First-principles data

| Formula | Space group | Case | Method | Remark | Result | observed |
|---|---|---|---|---|---|---|
| MgMnTe₂ | P3m1 | - | DFT (LDA) | not the ground state; doubtful: the gap is so narrow that the bands may be inverted | mean electron mass 3.18 electron masses | - |
| half-Heusler FeSbTa | - | - | MACE-MPA-0 (machine-learned potential) | without LO-TO splitting | top optical phonon 189 cm⁻¹ | - |
| Ga3AsSb2 | Imm2 | - | PBE+D3 | doubtful: it includes the strain energy of another functional's geometry | energy of formation -0.2 eV per atom | - |
| ClNPb₂ | R-3m | P = 2 GPa | DFT-PBE | - | density of states within about 0.2 eV of the Fermi level 0.119 states/eV per atom | - |
| PdP2 | C2/c | +1.5% biaxial strain in the (001) plane | PET-OMat-S (machine-learned potential) | - | energy relative to the unstrained cell 4.436 meV/atom; mean in-plane stress, positive in tension 2.731 GPa | - |
| zinc-blende InP | F-43m | -2% biaxial strain in the (001) plane | SCAN | - | calculated smallest direct gap 0.792 eV | unstrained InP (cubic, F-43m): band gap = 1.34 eV (293 K) |
| PdSi (palladium monosilicide) | Cmmm | lattice fixed to that of TiSi | DFT (LDA) | - | mean distance to the nearest neighbour 2.598 Å; mean distance from the Pd site to its 12 nearest neighbours 2.701 Å | - |
| BaHf₂O₆Pb | P4/mmm | - | DFT (LDA) | - | energy of formation -3.3 eV per atom | - |
| PbO (plumbous oxide) | - | 2D slab, in-plane uniaxial ε = +1.2%, ⊥ shortest lattice translation | DFT-PBE | - | calculated smallest direct gap 2.822 eV | - |
| Ag₂CoPb | Fm-3m | - | PET-OMat-S (machine-learned potential) | not the ground state | lowest optical phonon at the zone centre (negative if imaginary) 79.87 cm⁻¹ | - |
| HfO₆SnSr₂ | I4/m | (001) biaxial strain, ε = -0.5% | DFT-PBEsol | - | calculated smallest direct gap 4.227 eV | - |
| YTaO₄ (yttrium orthotantalate) | P-4m2 | - | GW (G₀W₀@PBE) | - | calculated band gap 3.8 eV | YTaO4 (phase not stated): optical gap = 5.0 eV (luminescence excitation spectrum) |
| AgCu₃Ni₂Sn₂ | Pm | - | DFT-PBEsol | - | density of states within about 0.2 eV of the Fermi level 0.431 states/eV per atom | - |
| baddeleyite-type titanium(IV) oxide | - | - | LAK | - | calculated band gap 2.9 eV | TiO2 (tetragonal): band gap = 3.1 eV |
| Ba₂O₉SrTi₃ | Cmmm | (001) biaxial strain, ε = +0.5% | DFT-PBE | - | calculated smallest direct gap 1.934 eV | - |
| Pb2STe | C2 | - | revPBE | - | calculated band gap 0.4 eV | - |
| TiAl | Pmmm | P4/mmm order | DFT-PBE | - | density of states within about 0.4 eV of the Fermi level 0.898 states/eV per atom; energy relative to the Pmmm order -211.0 meV/atom | - |
| B2 NiTi | Pm-3m | - | DFT-PBEsol | - | volume 13 Å³ per atom | NiTi (P21/m): volume = 13.68 Å³/atom (diffraction) |
| CoMn₂Ni | P2/m | (001) biaxial strain, ε = +2.4% | DFT-PBEsol | - | density of states within about 0.2 eV of the Fermi level 1.763 states/eV per atom; mean Fermi velocity 2.391 10⁵ m/s; energy relative to the unstrained cell 22.43 meV/atom; mean in-plane stress, positive in tension 13.81 GPa | - |
| B₄CrMo₂Ti | Amm2 | (100) biaxial strain, ε = +2% | DFT-PBE | - | lattice constant a 6.022 Å; lattice constant b 3.181 Å; lattice constant c 8.499 Å; density 6.834 g/cm³; mean distance to the nearest neighbour 2.051 Å; shortest distance from Mo to its first shell of neighbours 2.300 Å | - |
| HgMgSe₃Zn | P3m1 | - | SevenNet-l3i5 (machine-learned potential) | - | volume 22 Å³ per atom | - |
| MoGeSi | I4mm | - | DFT-r2SCAN | - | volume 14 Å³ per atom | - |
| In₂Te₅ (diindium pentatelluride) | I4/m | - | DFT-PBE | - | hole mass (harmonic mean over directions) 0.443 m_e | - |
| CoAl (cobalt monoaluminide) | P6₃/mmc | magnetic ordering: ferromagnetic | DFT-PBE | - | net moment 0.3 μB per atom | - |
| MoRu | Pm-3m | - | DFT-PBEsol | doubtful | net moment 0.0 μB per atom | - |
| Al₆GaP₇ | I-4m2 | - | DFT-PBE | - | volume 21 Å³ per atom | - |
| Ga3AlP4 | Cm | +3% biaxial strain in the (001) plane, other dimensions held | MS2 | - | hole mass (harmonic mean over directions) 0.278 m_e | - |
| MAX-phase CGaMo₂ | - | - | DFT-PBEsol | - | lattice constant a 3.036 Å; lattice constant c 13.07 Å; density 8.714 g/cm³; mean distance to the nearest neighbour 2.262 Å; shortest distance from Mo to its first shell of neighbours 2.103 Å; longest distance from Mo to its first shell of neighbours 2.103 Å | a = 3.01, c = 13.18 Å (MAX phase), density = 8.79 g/cm³ (theoretical density from lattice parameters) |
| vacancy-ordered double perovskite cesium hexachlorotungstate(IV) | Fm-3m | - | DFT-PBE | - | volume 33 Å³ per atom | volume = 29.87 Å³/atom (293 K, diffraction) |
| Fe₂Mn | P-3m1 | - | MEAM (force field) | not the ground state; without LO-TO splitting | top optical phonon 225 cm⁻¹ | - |
| NiAl4 | C2/m | - | DFT (LDA) | - | calculated band gap 0.0 eV | - |
| ordered Hf₀.₅Zr₀.₅TaSi₂ | Pmm2 | (001) biaxial strain, ε = +1% | DFT-r2SCAN | - | lattice constant a 3.072 Å; lattice constant b 8.592 Å; lattice constant c 5.152 Å; density 9.086 g/cm³; mean distance to the nearest neighbour 2.732 Å; shortest distance from Si to its first shell of neighbours 2.692 Å | - |